First-principles data

## La₃RhAg₂In₃ [P-62m]
DFT (PBEsol) results
calculated E_gap: 0.0 eV

## LaPd₄Sn₆, (001) slab, about 10 Å thick, orientation given in the ordered crystal's axes, with indium in place of the outermost tin
DFT (PBEsol) results
E_vac − EF: 4.3 eV

## scrutinyite-type tin(IV) oxide, tin-site gold, doped with 25% gold
DSH results
calculated largest gap near EF: 2.711 eV
calculated HOMO-LUMO energy gap ΔEHL: 2.711 eV
total spin magnetic moment of the cell: 1 Bohr magnetons
largest local spin magnetic moment μ_spin: 0.394 Bohr magnetons
experiment: SnO2 (Pbcn): band gap = 3.74 eV (film, optical transmission)

## NaAgIn2Te4 [I-42m], (100) surface, 6.4 Å film
PBEsol+D3(BJ) results
calculated E_gap: 0.9 eV

## SrRu2Ge2 [I4/mmm], As substituting for Ge, 1 in 10
DFT-LDA results
remark: doubtful: it includes the strain energy of another functional's geometry
substitution energy: -0.5 eV

## Zr₈N₃O₂ [C2/m], (110) facet, film 11.0 angstroms in thickness
vdW-DF3-opt2 results
E_vac − EF: 3.4 eV

## SrAuF₄ [I4/mcm], fluorine-site selenium, on 1 of 16 sublattice sites
SevenNet-l3i5 (machine-learned potential) results
substitution energy: 3.3 eV

## Zn₄Cd₃InGa₄ [I4mm]
r2SCAN meta-GGA results
density of states within about 0.4 eV of the Fermi energy: 0.321 states/eV per atom
enthalpy of mixing ΔH_mix from the P4/nmm end members ZnInGa and ZnCdGa: 0.148 meV per atom

## Pt4CuSn [C2/m], (100) surface, 4.4 Å film
BEEF-vdW results
remark: doubtful: it includes the strain energy of another functional's geometry
γ_surf: 1.2 J/m^2

## MgNiO3 [Pnma]
vdW-DF3-opt1 results
density of states within about 0.4 eV of the Fermi energy: 0.390 states/eV per atom

## Ca3SiO [Imma], Te substituting for Si, 1 in 6
MS0 results
calculated largest gap near EF: 0.538 eV
calculated HOMO-LUMO energy gap ΔEHL: 0.000 eV
experiment: undoped Ca3SiO (Imma): band gap = 0.87 eV (powder, diffuse reflectance)

## elemental manganese (Mn) [P6₃/mmc], (0001) facet, film 4.0 angstroms in thickness
DFT (PBEsol) results
density of states within about 0.2 eV of the Fermi energy: 1.333 states/eV per atom

## Cd₂SnSiO₆ [R3], tin-site gallium, on 1 of 4 sublattice sites
HSE06 hybrid DFT results
remark: doubtful: the k-mesh, or the interpolation on it, may be too coarse
calculated HOMO-LUMO energy gap ΔEHL: 0.000 eV

## MgScIr₂Ga₂ [P-3m1], (11-20) facet, film 8.7 angstroms in thickness
optB88-vdW results
E_vac − EF: 4.2 eV

## TiV2Ir [F-43m]
MS-B86bl results
remark: doubtful: it includes the strain energy of another functional's geometry
formation energy from the elements: -0.5 eV/atom

## Sc₅MoN₆ [C2/m], (010) facet, film 9.3 angstroms in thickness
r2SCAN+SOC results
E_vac − EF: 2.5 eV

## Cs4PbGe3Sb4 [Cm]
r2SCAN meta-GGA results
hole conductivity effective mass (directional harmonic mean): 0.243 m_e
enthalpy of mixing ΔH_mix from the P63mc end members CsGeSb and CsPbSb: 15.31 meV per atom

## Ca₆Mg₅Al [C2/m]
PBEsol+SOC results
density of states within about 0.4 eV of the Fermi energy: 0.746 states/eV per atom

## Ca₄PtAu [P4/mmm], (101) facet, film 8.1 angstroms in thickness
r2SCAN meta-GGA results
average nearest-neighbor distance ⟨dNN⟩: 2.981 Å
distance between the top and bottom atomic planes of the slab: 6.336 Å
shortest interatomic distance d_min: 2.924 Å

## Mo₂VSe₅Te [Cm], nanosheet, 2-layer stack
rVV10 results
net magnetization: 0.1 μ_B/atom

## SrCuBi [R3m], (11-20) surface, 9.1 Å film
r2SCAN+SOC results
ionization potential (IP): 3.3 eV

## Ga₂GeBi [I-42d], (110) facet, film 4.2 angstroms in thickness
DFT (PBEsol) results
E_vac − EF: 4.2 eV

## SrCaMgPSb [Cmc2₁], neutral magnesium vacancy defect, 30-atom supercell, elemental reference states
HSE06 hybrid DFT results
remark: doubtful: it includes the strain energy of another functional's geometry
E_f: 3.4 eV

## MAX-phase Ta₂GaC
MS-PBEl results
density of states within about 0.4 eV of the Fermi energy: 0.341 states/eV per atom

## Au₅Zn₂Al₂ [C2/m]
DFT (PBEsol) results
remark: without LO-TO splitting
maximum zone-center phonon frequency (no LO-TO splitting): 270 cm-1

## Sc₃PtGa₂Al₃ [P-62m]
MACE-MPA-0 (machine-learned potential) results
elastic stiffness c44: 78.70 GPa
Poisson's ratio (Hill): 0.241
speed of sound (longitudinal, polycrystalline): 5.533 km/s
transverse acoustic velocity vT in polycrystalline form: 3.231 km/s
Debye characteristic temperature from elastic data: 407.5 K

## GaAl4P2As3 [R3m]
HSE06 hybrid DFT results
lattice parameter along the a axis: 3.958 Å
unit-cell edge length c: 48.49 Å
crystal density: 3.516 g/cm^3
average nearest-neighbor distance ⟨dNN⟩: 2.409 Å
shortest interatomic distance d_min: 2.373 Å

## PuRh₃ [Pm-3m], rhodium-site tin, on 1 of 24 sublattice sites
DFT (PBEsol) results
lattice parameter along the a axis: 3.992 Å
average distance from the dopant site to its 12 nearest neighbors: 2.866 Å
volume change per atom: 4.397 %

## NiTi2O5 [Cmcm], N substituting for O (next to 1 Ni and 3 Ti), 1 in 30
PBEsol+DMFT results
largest long-lived d-shell local moment in the paramagnetic state: 1.852 Bohr magnetons
maximum instantaneous local moment of a d shell: 1.897 Bohr magnetons

## KCaBrI₂ [P2₁/m], (010) facet, film 6.9 angstroms in thickness
r2SCAN meta-GGA results
calculated minimum vertical band gap: 4.081 eV

## Hf₂Ta₃ [C2/m]
r2SCAN meta-GGA results
shortest interatomic distance d_min: 2.842 Å

## Ta₄NbMo₅ [P4/mmm], (110) facet, film 4.5 angstroms in thickness
vdW-DF2 results
remark: doubtful: it includes the strain energy of another functional's geometry
γ_surf: 2.4 J/m^2